{"formula": "oxygen vacancy in Mo(110)/amorphous Al2O3/Mo(110) capacitor stack", "case": "2.5 Å from the outermost atomic plane of the electrode at interface 2, coordinated by 2 Al and 1 Mo, 8.9×10¹³ cm⁻²", "xc": "LAK", "remark": "one site in one model; not checked against measurements", "formation energy at the electrode's Fermi level (against O2 molecules) [eV]": 5.62, "scavenging energy to move this site's O into the electrode (negative if favourable) (between the electrode's inner atoms) [eV]": 4.94, "energy to move this site's O to the nearer interface (negative if favourable) [eV]": 1.79}
{"formula": "a shorted capacitor of polar (Pca21) Hf0.5Zr0.5O2 (001) between Mo(110) electrodes", "case": "8 cation planes thick, ordered alloy, bcc Mo strained to fit the film, abrupt single-domain model, polarization counted from cubic fluorite, with 1/2 O added and 1/2 H added for each outermost cation at its top interface", "xc": "RPBE on r2SCAN+rVV10 geometries", "remark": "not checked against measurements; such voltages were far off in lab checks, mostly with the wrong sign", "built-in voltage (top electron barrier minus bottom, at zero displacement field) [V]": 0.14}
{"formula": "H on Se's site in free-standing monolayer 1T-PtSe2", "xc": "dielectric-dependent range-separated hybrid r2SCAN", "most stable charge with Fermi level in mid gap [e]": 0.00, "highest stable charge [e]": 1, "lowest stable charge [e]": -1}
{"formula": "gas-phase ion-pair dissociation e⁻ + SiHFI2 → SiHI2⁺ + F⁻ + e⁻", "xc": "B2GP-PLYP-D3(BJ)//ωB97X-D3(BJ)", "remark": "not checked against measurements", "thermochemical threshold energy at 0 K [eV]": 10.20}
{"formula": "(0001)-oriented α-Al2O3 with a hydroxylated surface (15.3 bridging OH sites/nm²)", "case": "band of the O-H stretch of hydrogen-bonded OH bonded to two Al (the lower in wavenumber of 2 such; one mode per cell) at the reacting site after the step O-H* + Hf(OMe)4 → O-Hf(OMe)3* + MeOH, slab model with a cell area of 1.4 nm²", "xc": "r2SCAN+rVV10", "remark": "the product may have lower forms", "mean length of the stretching bonds [Å]": 0.985, "Cartesian force constant between the bond's two atoms (along the bond) [eV/Å²]": 37.8, "hydrogen-bond length from H to O [Å]": 1.69}
{"formula": "pristine W(110)", "case": "reaction HfCp2Cl2 → C10H9Cl2Hf* + H* (by C-H scission; HfCp2Cl2 = dichlorobis(cyclopentadienyl)hafnium) at a full inhibitor layer of acetylacetone (enol) (bound by Hacac → C5H7O2* + ½ H2; 2.7 per nm²), 1.48 nm² surface unit cell, gas-phase pressure of 10 Pa", "xc": "transition-state theory on optB88-vdW//r2SCAN+rVV10", "remark": "not checked against measurements; with estimated vibrations", "log10 of the rate constant of the reaction from the adsorbed state in s⁻¹ (250 °C)": -15.1}
{"formula": "process GaH2Cl(g) + e⁻ → GaHCl(g) + H⁺(g) + 2e⁻", "xc": "B2GP-PLYP-D3(BJ)//ωB97X-D3(BJ)", "remark": "not checked against measurements", "thermochemical threshold energy at 0 K [eV]": 16.83}
{"formula": "gaseous Hf(CH2tBu)Cl3⁻", "case": "doublet, anion of: trichloro(neopentyl)hafnium", "xc": "ωB97X-D3(BJ)", "Hirshfeld charge on the Hf atom [e]": 0.38, "Hirshfeld charge on the neopentyl ligand [e]": -0.36, "Hirshfeld charge on each Cl atom [e]": -0.34, "Hirshfeld spin population on the Hf atom": 0.82, "Hirshfeld spin population on the neopentyl ligand": 0.07, "Hirshfeld spin population on each Cl atom": 0.04}
{"formula": "antipolar Pbca phase of ZrO2 with Sr substituted on 3.12% of the cation sites and 1.56% of the O sites vacant for charge compensation", "case": "coherent with the (001) plane of the polar phase at +1% biaxial strain, in its own most stable orientation, one SQS supercell (Zr31SrO63)", "xc": "LDA", "remark": "not checked against measurements", "energy relative to the polar Pca21 film [meV per formula unit]": -17.1}
{"formula": "NH2/H-terminated Si(100)-(2×1) (one of each per dimer, all NH2 on the same side of the dimer row)", "case": "reaction N-H* + GaMe3 → N-GaMe2* + CH4 (first ligand exchange), computational cell spanning 1.18 nm^2", "xc": "transition-state theory on HSE06-D3(BJ)//r2SCAN+rVV10", "remark": "r2SCAN+rVV10 missed its lab check on barriers", "log10 of the rate of crossing the barrier in s⁻¹ (from the gas at 1 Torr, per free site, 100 °C)": -3.6, "log10 of the rate of crossing the barrier in s⁻¹ (from the gas at 1 Torr, per free site, 200 °C)": -2.8, "log10 of the rate of crossing the barrier in s⁻¹ (from the gas at 1 Torr, per free site, 300 °C)": -2.3, "log10 of the rate of crossing the barrier in s⁻¹ (from the gas at 1 Torr, per free site, 400 °C)": -1.9, "log10 of the rate constant of crossing the barrier in s⁻¹ (from the adsorbed state, 100 °C)": -2.4, "log10 of the rate constant of crossing the barrier in s⁻¹ (from the adsorbed state, 200 °C)": 1.1}
{"formula": "I elimination from cyclo[CH(SiI2)CHCHCHCH]* to give cyclo[CH(SiI)CHCHCHCH]* + I* on the Si-terminated (112) face of tetragonal MoSi2", "xc": "harmonic transition-state theory on rev-vdW-DF2", "remark": "this method missed its lab check on barriers; the surface itself rearranges", "log10 of the forward rate constant in s⁻¹ (200 °C)": 7.4, "log10 of the forward rate constant in s⁻¹ (300 °C)": 8.3, "log10 of the forward rate constant in s⁻¹ (400 °C)": 8.9, "log10 of the backward rate constant in s⁻¹ (300 °C, per site at unit coverages)": 6.0}
{"formula": "ZrO2", "sg": "P42/nmc", "case": "Bi on Zr's site, in the growth that favours it most, with chemical potentials relative to the elements of -1.56 eV for Bi and -8.96 eV for Zr", "xc": "r2SCAN with HSE06 band edges", "remark": "not checked against measurements", "formation energy with Fermi level at valence band top (charge +1) [eV]": -0.83, "formation energy with Fermi level at valence band top (charge 0) [eV]": 1.45, "formation energy with Fermi level at valence band top (charge -1) [eV]": 3.52, "formation energy with Fermi level in mid gap [eV]": 0.67}
{"formula": "the gas-phase dissociative ionization e⁻ + InMe2(OAc) → InMe2⁺ + OAc + 2 e⁻", "xc": "B2GP-PLYP-D3(BJ)//ωB97X-D3(BJ)", "remark": "not checked against measurements", "thermochemical threshold energy at 0 K [eV]": 10.35}
{"formula": "Cs/1H-MoS2 free-standing monolayer with a four-S vacancy cluster made of two adjacent empty columns (one Cs atom)", "case": "at its final position after adsorption", "xc": "r2SCAN+rVV10", "remark": "this method missed its lab check", "distance from the sheet's mid-plane [Å]": 3.73}
{"formula": "TiN", "sg": "Fm-3m", "case": "Na migration by the vacancy mechanism, on Ti's site, paired with a vacancy of Ti", "xc": "r2SCAN", "remark": "not checked against measurements; activation energies built on it missed their lab check", "migration barrier (in all three dimensions) [eV]": 3.77, "top of the highest hop in which the guest moves (above the lowest guest-vacancy pair) [eV]": 2.56}
{"formula": "gas-phase reaction CoCl2(NCMe) → CoCl2 + MeCN", "case": "NCMe: acetonitrile", "xc": "ωB97M-V//PBE0-D3(BJ) in PySCF", "remark": "this method missed its lab check", "bond dissociation enthalpy at 298 K [kJ/mol]": 80.7}
{"formula": "(201) twin domain boundary in β-Ga2O3", "xc": "r2SCAN", "remark": "may depend on the cell's size", "radius of the largest interstitial hole, to the nearest nucleus [Å]": 2.05}
{"formula": "nitrogen-containing Σ = 13 (431)[-111] symmetrical tilt boundary in body-centred cubic Mo", "case": "interstitial solute, N/A = 0.99 nm⁻²", "xc": "LAK + Landauer transport", "remark": "the same calculation in r2SCAN missed its lab check on pure metals' clean boundaries; may not be converged", "specific resistance added to the clean boundary's [fΩ m²]": 0.008, "specific resistance [fΩ m²]": 0.871, "mean electron reflection probability [%]": 49.8, "Landauer conductance per area [×10¹⁵ S/m²]": 0.5720}
{"formula": "wet-etch step in which aqueous HF2⁻ and NH4⁺ together break the Ge-Si bond of the SiGe model Ge(SiH3)(OH)2-SiH3", "case": "associative route in 1 M pre-associated etchant with 3 extra explicit solvent waters", "xc": "ωB97M-V/SMD//B3LYP-D4", "remark": "this method missed its lab check", "Gibbs energy of the product complex relative to the separated reactants (25 °C) [kJ/mol]": -27.8}
{"formula": "the 180° domain wall on (11-20) in wurtzite Al0.333Ga0.667N", "case": "the armchair inversion boundary, one random arrangement of 240 sites", "xc": "PBEsol on r2SCAN+rVV10 geometries", "remark": "not checked against measurements", "wall energy [mJ/m²]": 346, "mean barrier for the wall to move one step, held flat [mJ/m²]": 319}
{"formula": "AuLi2Sn", "sg": "F-43m", "xc": "RPBE", "lattice constant a [Å]": 6.613, "measured": "a = 6.438 Å (diffraction)"}
{"formula": "Nb(110) at a terrace loading of 0.8 Cl/nm²", "case": "etch step *NbCl + *Cl → NbCl2(g) (the Nb is an adatom, and takes Cl from the terrace), in-plane supercell area: 1.23 nm2", "xc": "r2SCAN+rVV10", "remark": "not checked against measurements", "activation barrier [eV]": 0.50, "reverse barrier (from the adsorbed products) [eV]": 0.40}
{"formula": "methylated amorphous SiO2 with 2.8 Si-CH3/nm² and 1.4 OH/nm² (model of SiOCH)", "case": "reaction O-H* + SiH3Cl → O-SiH2Cl* + H2, 1.45 nm² periodic slab model", "xc": "HSE06-D3(BJ)//r2SCAN+rVV10", "remark": "r2SCAN+rVV10 missed its lab check on barriers; one patch of a glass that a learned potential made; the slab may have a lower form", "activation barrier (from the adsorbed state) [eV]": 1.59, "transition-state energy (relative to the separated reactants) [eV]": 1.04}
{"formula": "melt-quenched amorphous InGaZnO4 (quench rate 270 K/ps)", "case": "O atom (bonded to 4 Zn; 2.83 Å from the defect) at an O vacancy holding one H (charge -1; as H on metal; the missing O was bonded to 1 In, 1 Ga and 2 Zn; nearest metals Ga at 1.9 Å, Zn at 2.1 Å, In at 2.3 Å, Ga at 2.4 Å and Zn at 2.5 Å)", "xc": "r2SCAN", "remark": "such values missed their lab check; a learned potential made the glass; metals trap two of the electrons, and in HSE06 such forms are almost never as stable as charge +1", "quadrupole coupling C_Q of ¹⁷O [MHz]": -1.93, "field-gradient asymmetry η": 0.67}
{"formula": "Ti at the symmetric Σ11 (113)[1-10] tilt GB in face-centered cubic Rh", "case": "substituted for Rh, areal solute concentration 8.35 atoms/nm²", "xc": "r2SCAN + Landauer transport", "remark": "this method missed its lab check on pure metals' clean boundaries; may not be converged", "specific resistance added to the clean boundary's [fΩ m²]": 0.468, "specific resistance [fΩ m²]": 0.662, "mean electron reflection probability [%]": 60.9, "Landauer conductance per area [×10¹⁵ S/m²]": 0.9207}
{"formula": "gaseous Hf(NMe2)3(OEt)⁺", "case": "doublet, cation of: tris(dimethylamido)(ethoxo)hafnium", "xc": "ωB97X-D3(BJ)", "highest Hirshfeld spin population on one dimethylamido ligand": 0.92, "Hirshfeld spin population on the ethoxo ligand": 0.00}
{"formula": "Σ3 (112) symmetric tilt grain boundary about the [1-10] axis in CsCl-type RuAl, with Co substituting for Al", "case": "solute coverage of 2.29 nm⁻²", "xc": "PBEsol", "remark": "the functionals differ on the solute's moment", "magnetic moment of the Co solute [μB]": 0.94}
{"formula": "Ca/Zr co-doped rocksalt AlN with 12.5% Ca and 12.5% Zr on the cation sites", "case": "unstressed, disorder represented by a single Al36Ca6Zr6N48 quasirandom cell", "xc": "r2SCAN", "remark": "not checked against measurements", "lattice constant a [Å]": 4.259}
{"formula": "gaseous W(CO)(PH3)⁺", "case": "sextet, cation of: carbonyl(phosphine)tungsten", "xc": "ωB97X-D3(BJ)", "W-C distance [Å]": 2.156, "W-P distance [Å]": 2.558, "C-W-P angle [degrees]": 180}
{"formula": "beta-N4Si3", "sg": "P63/m", "case": "carbon–vacancy defect pair (C_Si–V_N), charge -2, spin 1/2, on the N site with 3 Si at a mean 1.74 Å, about C1 symmetry, nucleus: Si with 4 N at 1.72 to 1.73 Å, 2.59 Å from the atom with the most spin", "xc": "DD-PBE0 on HSE06 geometries", "net spin on the atom (in its Voronoi cell) [electrons]": 0.020}
{"formula": "free-standing (110) slab of tetragonal (P42/nmc) HfO2 with 6 cation layers", "case": "planes indexed using lattice constants 3.6, 3.6, 5.2 Å, surface oxygen replaced by NH, 1 on each face of the 26 Å² cell", "xc": "r2SCAN+rVV10", "remark": "not checked against measurements; the film left that phase as it relaxed, and what it became depends on the search", "mean bond length of O bound to 4 cations (at the surface) [Å]": 2.22, "mean Bader charge of O bound to 4 cations (at the surface) [e]": -1.35}
{"formula": "wurtzite polymorph of Zn0.67Mg0.33O missing 6.25% of its lattice oxygen with the resulting vacancies uncompensated", "case": "unstressed, disorder represented by a single Zn32Mg16O45 quasirandom cell", "xc": "r2SCAN+rVV10", "mean Bader charge of Zn [e]": 1.15, "mean Bader charge of Mg [e]": 1.73, "mean Bader charge of O [e]": -1.44}